C11H19NO4 (P1): theory against experiment

Volume. Calculations give 8.17 Å³/atom with r²SCAN+rVV10. Experiment gives 9.08 Å³/atom (293 K, diffraction).